Calculations on layered α-LiAlO2 (ε_biax = +1.5% in the (0001) plane) with HSE06@PBE yield a calculated band gap of 7.87 eV. Calculations on Pd2ScHg (Fm-3m) with LDA yield a volume of 16.5 Å³ per atom. With PBE, we obtain for titanium niobium carbide (TiNbC) (P3m1) (-1.5% biaxial strain in (0001), no Poisson relaxation) a calculated band gap of 0.00 eV. With PBE, we obtain for RuCu (P-6m2) a density of 10.40 g/cm³, a mean distance to the nearest neighbour of 2.637 Å, a lattice constant a of 2.637 Å, a lattice constant c of 4.365 Å and a mean distance from the Ru site to its 12 nearest neighbours of 2.649 Å. Calculations on monoclinic KO3Cl (P21/m) with PBEsol+D3(BJ) yield a mean electron mass of 1.99 electron masses. Calculations on BiTaO2Se2 (P3m1) with PBE+D3(BJ) yield a density of states within about 0.2 eV of the Fermi level of 0.754 states/eV per atom. With MS2, we obtain for the K-Pd-In compound KPdIn (F-43m) (1.5 GPa) a calculated band gap of 0.00 eV. Calculations on the Sr-Mg compound SrMg (Pm-3m) with LDA (VWN) yield a density of states within about 0.2 eV of the Fermi level of 0.861 states/eV per atom and a mean Fermi velocity of 4.639 10⁵ m/s. With PBEsol, we obtain for HfSnS4 (Cmmm) (-0.75% biaxial strain in the (001) plane) a longest distance from S to its first shell of neighbours of 2.619 Å and a strain normal to the (001) plane of 0.641 %. Calculations on HfPtS4 (P2/m) with HSE06 yield a calculated smallest direct gap of 1.898 eV. Calculations on zeta-Fe2N-type W2C (under uniaxial strain of +0.8% in the [001] direction) with PBEsol yield a lattice constant a of 4.692 Å, a lattice constant b of 6.041 Å, a lattice constant c of 5.224 Å, a density of 17.03 g/cm³, a mean distance to the nearest neighbour of 2.101 Å and a shortest distance from C to its first shell of neighbours of 2.101 Å. Experiment gives W2C (Pbcn) a = 4.719, b = 6.017, c = 5.181 Å (single crystal, single-crystal X-ray diffraction, on the paper's own axes). Experiment gives unstrained W2C (hexagonal close-packed, P63/mmc) a density of 17.34 g/cm³ (X-ray density). Calculations on SiGe (P63/mmc) with AM05 (remark: doubtful) yield a density of states within about 0.2 eV of the Fermi level of 0.336 states/eV per atom. With r2SCAN, we obtain for AlBAs2 (I212121) a calculated band gap of 1.20 eV. With r2SCAN+rVV10, we obtain for monoclinic MnSb2S4 (C2/m) (ε_biax = -1.5% in the (001) plane) a volume of 23.2 Å³ per atom. Measurements on unstrained MnSb2S4 (Pnma) find a volume of 22.45 Å³/atom (diffraction). With AM05, we obtain for zirconium vanadium nitride (ZrVN2) (P4/mmm) a density of states within about 0.2 eV of the Fermi level of 0.745 states/eV per atom and a mean Fermi velocity of 4.343 10⁵ m/s. With LDA, we obtain for rock-salt SnSe (Fm-3m) ([001] axis strained by +1.5%, remaining dimensions unchanged) (remark: without LO-TO splitting) a top optical phonon of 51 cm⁻¹. Calculations on the Ta-Mo compound TaMo (Cmmm) (ε_biax = +1.5% in the (100) plane) with PBE yield a longest distance from Mo to its first shell of neighbours of 2.854 Å and a strain normal to the (100) plane of -1.254 %. With r2SCAN, we obtain for a sheet of HfZrSe4 (+1.6% biaxial strain in its plane) a calculated band gap of 0.95 eV. With PBEsol, we obtain for the Cu-Zn compound Cu3Zn (Pmmm) a lattice constant a of 2.587 Å, a lattice constant b of 3.597 Å, a lattice constant c of 5.112 Å, a density of 8.936 g/cm³ and a mean distance to the nearest neighbour of 2.535 Å. Calculations on anti-CdCl2-type Cs2O (R-3m) (ε_biax = -2.25% in the (0001) plane) with RPBE (remark: doubtful: it relaxed to a cell whose proportions differ from the given one's by over 8%) yield a volume of 45.4 Å³ per atom. When unstrained Cs2O (R-3m) is measured, the volume is 33.10 Å³/atom (diffraction). Calculations on zinc indium aluminum oxide (Zn3InAlO6) (R3m) (7.5 GPa) with PET-OMat-S (machine-learned potential) yield a volume of 11.8 Å³ per atom. With PBE, we obtain for potassium iron titanium oxide (KFeTi2O6) (P4/mmm) (remark: without LO-TO splitting) a top optical phonon of 759 cm⁻¹. With PBEsol, we obtain for sodium silicide (NaSi) (C2/c) a lattice constant a of 11.93 Å, a lattice constant b of 6.403 Å, a lattice constant c of 10.93 Å, a density of 1.831 g/cm³, a mean distance to the nearest neighbour of 2.658 Å and a β of the conventional cell of 117.3 °. Experiment gives it a = 12.157, b = 6.549, c = 11.159 Å (powder XRD, on the paper's own axes). Calculations on Zn3In2Si3N8 (Pm) (under uniaxial strain of -0.5% in the [100] direction) with PBEsol yield a mean electron mass of 0.22 electron masses.